DFT results

crystal & space group & case & measured & method & result \\
\hline
In$_{8}$SbAs$_{7}$ & F$\bar{4}$3m, No. 216 & - & - & r²SCAN+rVV10 & rigidity modulus 27 GPa; Young's modulus (Y) 71 GPa \\
LaF & P-3m1 & - & - & r2SCAN & ΔH$_{f}$ -3.0 eV atom⁻¹ \\
CuBe2P2N5 & C2 & - & - & r2SCAN & volumetric mass density 4.16 g/cm3; energy relative to competing phases 139 meV per atom; cohesive energy (E$_{coh}$) 4.95 eV atom⁻¹ \\
ScSbSe2 & Pnma & no spin & - & r²SCAN+rVV10 & calculated E$_{g}$ 1.0 eV \\
Y2NiBi4 & P4/nmm & - & - & r²SCAN+rVV10 & net magnetization 0.0 Bohr magnetons per atom \\
CoFeMn & I4mm, No. 107 & - & - & r2SCAN & bulk modulus 143 GPa \\
W4Sb2Se11 & R3 & - & - & optB86b-vdW & volumetric mass density 7.19 g/cm3 \\
Ta$_{2}$FeTe$_{6}$ & P2$_{1}$/m, No. 11 & - & - & r²SCAN+rVV10 & volumetric mass density 7.97 g/cm3; energy relative to competing phases 42 meV per atom; cohesive energy (E$_{coh}$) 4.35 eV atom⁻¹; density of states at the Fermi level 0.28 per eV per atom \\
Cu2ZnAs2 & C2 & - & - & r²SCAN+rVV10 & volumetric mass density 6.26 g/cm3; energy relative to competing phases 55 meV per atom; cohesive energy (E$_{coh}$) 3.28 eV atom⁻¹; density of states at the Fermi level 0.16 per eV per atom \\
SnZnK$_{2}$ & Cmcm, No. 63 & - & - & r2SCAN & ΔH$_{f}$ -0.3 eV atom⁻¹ \\
NaSb & P2$_{1}$/c, No. 14 & - & formation enthalpy = -15.8 kcal/mol (monoclinic, 298 K) & the RPA on formation and cohesion (on r²SCAN's orbitals) & E$_{coh}$ (RPA) 2.31 eV atom⁻¹; RPA-calculated E$_{form}$ -0.44 eV atom⁻¹ \\
HfSr$_{3}$O$_{5}$ & C2, No. 5 & - & - & r2SCAN & calculated minimum direct band gap 4.07 eV \\
double perovskite MoMgBa$_{2}$O$_{6}$ & - & - & band gap = 2.7 eV (powder, diffuse reflectance) & r2SCAN & calculated minimum direct band gap 2.55 eV \\
Fe2PdSb6 & P21 & - & - & r²SCAN+rVV10 & net magnetization 0.0 Bohr magnetons per atom \\
tungsten digermanide (WGe$_{2}$) & Pnma, No. 62 & (113) facet & - & r2SCAN & E$_{surf}$ 1.9 J/m2 \\
RhCo$_{2}$ & Pnma, No. 62 & double counting: fixed, bands: r2scan, kelvin: 600 & - & r²SCAN+DMFT at 600 K with a fixed double counting, paramagnetic & DMFT gap in the paramagnetic phase 0.0 eV; largest PM-state long-lived site magnetic moment along one axis calculated with DMFT 0.68 μ_B; largest instantaneous local magnetic moment along one axis from DMFT 1.61 μ_B \\
Mg4In5Ga3 & P-43m & - & - & r2SCAN & ΔH$_{f}$ -0.1 eV atom⁻¹ \\
cobalt fluoride (CoF$_{2}$) & P$\bar{3}$1m, No. 162 & transition: Curie & - & r²SCAN+U fit to orders, Monte Carlo & Curie point from a fit to magnetic orderings 66 K \\
TcAs$_{4}$ & P$\bar{1}$, No. 2 & - & - & HSE06 & calculated E$_{g}$ 0.8 eV \\
MnHg$_{2}$F$_{6}$ & C2/m, No. 12 & - & - & r²SCAN+U+rVV10 & maximum atomic magnetic moment μ$_{max}$ 3.84 μ_B; J$_{s}$ 0.39 T; absolute spin polarisation at the Fermi level 57 % \\
Ag3GaSnO5 & P31m & - & - & r²SCAN+rVV10 & cell volume per atom 13 Å3/atom \\
TiIr2O7 & Pnna & - & - & r²SCAN+rVV10 & cell volume per atom 10 Å3/atom \\
Sr2Ca3O5 & Pmmn & - & - & r2SCAN & ΔH$_{f}$ -3.1 eV atom⁻¹ \\
NiSr$_{4}$O$_{5}$ & R$\bar{3}$m, No. 166 & - & - & r²SCAN+U & cell volume per atom 15 Å3/atom \\